| Crystal | Space group | System | Theory | Remark | Ionization potential [eV] | experimental value |
|---|---|---|---|---|---|---|
| ThOS(100) surface | #129 | 5.9 Å thick film | PBEsol | - | 5.35 | - |
| α-quartz GeO2(0001) surface | - | 9.6 Å thick film | PBE | - | 8.26 | - |
| GaAlN2 | R3m | (11-20) surface, 4.7 Å film | PBE | - | 5.33 | - |
| rocksalt LaAs(001) surface | - | 12.2 Å thick film | r2SCAN | - | 3.82 | - |
| ordered Sn0.5Ge0.5O2(010) surface | #65 | 13.1 Å thick film | HSE06@PBE | - | 8.79 | - |
| β-ZrNCl | - | ultrathin sheet, 1L | PBE+D2 | - | 6.68 | - |
| ordered Mg0.5Zn0.5S0.5Se0.5(11-20) surface | #156 | 4.0 Å thick film | RPBE+D3 | - | 6.30 | - |
| ZrSnS4(110) surface | #74 | 7.6 Å thick film | LDA | - | 6.32 | - |
| Sn3S4Se2 | #12 | ultrathin sheet, N = 2 layers | rVV10 | - | 6.18 | - |
| Mo3S4Se2 | - | neutral S-on-Se antisite defect (site 2 of 2) in a sheet, 27 atoms/cell | HSE06@PBE | doubtful | 5.78 | - |
| 4H-SnS2 | #186 | ultrathin sheet, N = 4 layers | HSE06@PBE | doubtful | 7.16 | SnS2 (P-3m1): ionisation energy = 6.44 eV (single crystal, 300 K, slight surface contamination, possible band bending, XPS) |
| Al2O3(11-20) surface | #160 | 4.5 Å thick film | PBEsol | - | 6.44 | - |
| alpha-Ga2O3(0001) surface | - | 9.0 Å thick film | r2SCAN+rVV10 | - | 7.06 | - |
| SnO2 | P3221 | (0001) surface, 8.5 Å film | PBE | - | 7.49 | SnO2 (rutile, P42/mnm): ionisation energy = 8.5 eV |
| ordered MgSe0.75Te0.25(010) surface | #8 | 4.3 Å thick film | HSE06+D3(BJ) | - | 6.79 | - |
| InBP2 | - | (11-20) film, about 7 Å thick (on the ordered crystal's own axes), with As for the outermost P | LDA | - | 5.01 | - |
| Ta2O5(010) surface | #59 | 6.5 Å thick film | LDA | - | 5.78 | - |
| CuCl | #138 | ultrathin sheet, 1L | PBE+D3(BJ) | - | 5.80 | - |
| BiSb3Se6 | #8 | ultrathin sheet, N = 2 layers | PBEsol+D3(BJ) | doubtful | 5.23 | - |
| β-Y2Si2O7(110) surface | #12 | 5.4 Å thick film | r2SCAN | - | 6.32 | - |
| rocksalt KF(001) surface | - | 13.5 Å thick film | PBE0@PBE | - | 8.18 | KF (Fm-3m): ionisation energy = 10.44 eV (photoelectric threshold) |
| ordered Cd0.4Hg0.2Zn0.4S(11-20) surface | #160 | 4.0 Å thick film | PBEsol | - | 5.93 | - |
| CuInPI(11-20) surface | #160 | 14.5 Å thick film | HSE06+D4 | - | 5.47 | - |
| Bi3SbS2TeSe3 | #8 | ultrathin sheet, 1L | LDA | doubtful | 6.17 | - |